Simulation summary

When an ultrathin sheet of 3R-tungsten(IV) sulfide (4L) is calculated with PBE+D3(BJ) (remark: doubtful), the electron affinity is 3.9 eV.
We ran GW (G0W0 from PBE) on rhombohedral NaLiTa2O6 (#146) and found that its calculated VBM–CBM gap is 4.8 eV.
When a CaAl2Si2-type BaCd2As2(10-11) slab (10.6 Å slab) is calculated with HSE06 hybrid DFT, the electron affinity is 2.8 eV.
When tetragonal AgPt (#123) is calculated with DFT (PBE) (remark: doubtful), the electronic DOS in a window of about ±0.4 eV centered on the Fermi energy is 0.666 states/eV per atom.
We ran DFT (PBE) on a wurtzite-derived magnesium germanium nitride(100) slab (13.7 Å slab) and found that its electron affinity is 3.4 eV.
We ran HSE06+D3(BJ) on an ultrathin sheet of delta-gallium monoselenide (#186) (2L) and found that its calculated smallest direct gap is 2.389 eV. As measured, GaSe (P63mc) has a band gap of 3.5 eV (film, 1 layer, 77 K, scanning tunnelling spectroscopy).
We ran DFT (PBE) on an ultrathin sheet of Si2CO2 and found that its electron affinity is 4.4 eV.
We ran PET-OMAD-S+D3(BJ) (machine-learned potential) on trigonal Ga2TeSe (#164) and found that its frequency of the lowest Γ-point optical mode (negative values denote imaginary frequencies) is 23.71 cm^-1.
When rhombohedral scandium orthoaluminate (ScAlO3) (#161) is calculated with GW (G0W0 from PBE), the calculated VBM–CBM gap is 7.3 eV.
We ran DFT (PBE) on a tetragonal Ti2TaWN2(110) slab (#99) (6.5 Å slab) and found that its vacuum work function is 3.7 eV.
When an ultrathin sheet of trigonal In2SeS (#156) (4L) is calculated with vdW-DF-C09 (remark: doubtful), the electron affinity is 4.7 eV.
When Heusler TiAlRu2 is calculated with DFT (PBEsol), the a-axis length is 6.024 Å.
When the (100) face of tetragonal tantalum monoarsenide (TaAs) (#109) (8.6 Å slab) is calculated with DFT (PBE), the calculated VBM–CBM gap is 0.0 eV.
We ran DFT (PBEsol) on a trigonal HgZnO2(11-20) slab (#156) (5.0 Å slab) and found that its electron affinity is 4.6 eV.
When C_N in cubic GaAl3N4 (#215) (25% C substitution) is calculated with HSE06 hybrid DFT, the calculated widest band gap in the vicinity of the Fermi level is 2.129 eV, the calculated HOMO-LUMO energy gap ΔEHL is 0.000 eV, the total magnetization of the cell is 0.998 μB and the largest atomic spin magnetic moment is 0.334 μB. Experiment gives Al0.75Ga0.25N (alloy, wurtzite, P63mc) a band gap of 5.25 eV (film, 300 K, deep-UV photoluminescence).
We ran HSE06@PBE on a sheet of PbFBr (P4/nmm) (2 layers) and found that its calculated smallest direct gap is 3.704 eV.
When Bi_Se in hexagonal MoSeTe (#187) (substitution level 1/8) is calculated with r2SCAN meta-GGA (remark: doubtful: it includes the strain energy of another functional's geometry), the substitutional energy is 2.1 eV.
When Co_Ni (next to 4 Pt and 6 Si) in monoclinic Pt4Ni4Ge3Si5 (#6) (substitution level 1/8) is calculated with DFT (PBEsol), the electronic DOS in a window of about ±0.4 eV centered on the Fermi energy is 0.275 states/eV per atom.
We ran HSE06 hybrid DFT on an ultrathin sheet of monoclinic BiSb3Te6 (#8) (3L) and found that its electron affinity is 4.3 eV.
We ran r2SCAN meta-GGA on monoclinic LiSbSe2 (#8) (remark: doubtful: it includes the strain energy of another functional's geometry) and found that its formation enthalpy is -0.7 eV atom⁻¹.
When As_Al^0 in tetragonal Ga3AlAs4 (#121) (supercell size: 40 atoms) is calculated with DFT (PBEsol), the avg. 1NN radial relaxation around the defect (+ outward, − inward) is 0.130 Å and the largest host-atom relaxation distance is 0.131 Å.
When a (101) surface slab of Ni2TlS2 (roughly 7 angstroms thick) is calculated with r2SCAN meta-GGA, the calculated VBM–CBM gap is 0.0 eV.
When Hg_Al (next to 1 As and 3 P) in rhombohedral Al2PAs (#160) (+4.5% biaxial strain in the (0001) plane (cubic {111}), 1 in 14 substituted) is calculated with DFT (PBE) (remark: doubtful: it includes the strain energy of another functional's geometry), the substitutional energy is 1.9 eV.
We ran PBE+D3(BJ) on Va_Mo^0 (next to 6 S) in trigonal MoWS3Se (#156) (36 atoms per supercell, pure elements as reference) and found that its formation energy is 6.9 eV.
When the (100) face of tetragonal zirconium(IV) oxide (ZrO2) (#137) (5.4 Å slab) is calculated with DFT (PBE), the electron affinity is 2.2 eV. As measured, ZrO2 (phase not stated) has an electron affinity of 2.5 eV.
We ran DFT (PBE) on a monoclinic RuNiGe2(100) slab (#4) (9.5 Å slab) and found that its surface energy γ is 1.4 J/m².
When the (100) face of monoclinic hafnium zirconate (HfZrO4) (#4) (10.2 Å slab) is calculated with DFT (PBE), the mean NN distance is 2.042 Å, the slab thickness between the outermost nuclei is 9.376 Å and the minimum nearest-neighbour distance is 1.951 Å.
When a (100) surface slab of InGa2P2As (thickness: approx. 8 Å, indexing: ordered cell, substitution: Sb for outermost As) is calculated with DFT (PBE), the mean NN distance is 2.425 Å, the thickness d from the bottommost to the topmost atom is 7.421 Å and the substituent–host NN distance in the slab is 2.647 Å.
When H_i^0 in monoclinic GeSi3 (#11) (supercell size: 32 atoms) is calculated with DFT (PBEsol) (remark: doubtful), the total magnetization of the cell is 0.001 μB and the largest atomic spin magnetic moment is 0.000 μB.
We ran HSE06@PBE on an ultrathin sheet of Sb4S3Te3 and found that its ionisation energy is 5.5 eV.
When a scheelite-type zirconium orthogermanate(001) slab (5.3 Å slab) is calculated with PET-OMAD-S+D3(BJ) (machine-learned potential), the surface energy γ is 1.4 J/m².
When monoclinic Zr2HfPbSi2O12 (#5) is calculated with SevenNet-0 (machine-learned potential) (remark: doubtful: the cell and its end members may not have kept one structure), the mixing energy relative to ZrHfSiO6 and ZrPbSiO6 in the P2 structure is -0.679 meV/atom.